{"compound": "AcCuO3", "space_group": "Pm-3m", "method": "PBEsol", "volume [Å³/atom]": 12}
{"compound": "CaO4Zn3", "space_group": "I-42m", "method": "HSE06", "volume [Å³/atom]": 13}
{"compound": "NdAgTi2O6", "space_group": "Cmcm", "method": "r2SCAN", "volume [Å³/atom]": 11}
{"compound": "Ag6Au5K3Pd4", "space_group": "P6/mmm", "method": "r2SCAN", "volume [Å³/atom]": 21}
{"compound": "NaCu2S2", "space_group": "P-3m1", "method": "r2SCAN", "volume [Å³/atom]": 17}
{"compound": "GaGeS", "space_group": "R-3m", "method": "r²SCAN+rVV10", "volume [Å³/atom]": 22}
{"compound": "CeCoIrSi2", "space_group": "I-4m2", "method": "r2SCAN", "volume [Å³/atom]": 16}
{"compound": "sodium tin trifluoride", "space_group": "R3c", "method": "r2SCAN", "volume [Å³/atom]": 17}
{"compound": "Li2IrPt", "space_group": "P-6m2", "method": "r2SCAN", "volume [Å³/atom]": 13}
{"compound": "Zn4Si2O7(OH)2·H2O", "space_group": "Imm2", "method": "r2SCAN", "volume [Å³/atom]": 11, "experimental value": "volume 11.46 Å³/atom (70 K, diffraction)"}
{"compound": "AcOCl", "space_group": "P4/nmm", "method": "PBEsol", "volume [Å³/atom]": 21, "experimental value": "volume 21.31 Å³/atom (diffraction)"}
{"compound": "F6PoZn", "space_group": "R-3", "method": "r2SCAN", "volume [Å³/atom]": 15}
{"compound": "AsF5Hg2O", "space_group": "Pm", "method": "r²SCAN+D4", "volume [Å³/atom]": 17}
{"compound": "CuGaS4Zn2", "space_group": "I-4", "method": "r2SCAN", "volume [Å³/atom]": 19, "experimental value": "CuGaS4Zn2 (I-42m): volume 19.03 Å³/atom (299 K, diffraction)"}
{"compound": "Ag3BCs2H4", "space_group": "R3m", "method": "r²SCAN+rVV10", "volume [Å³/atom]": 22}
{"compound": "layered perovskite Ag2La2O10Ti3", "method": "r2SCAN", "volume [Å³/atom]": 12, "experimental value": "volume 12.43 Å³/atom (diffraction)"}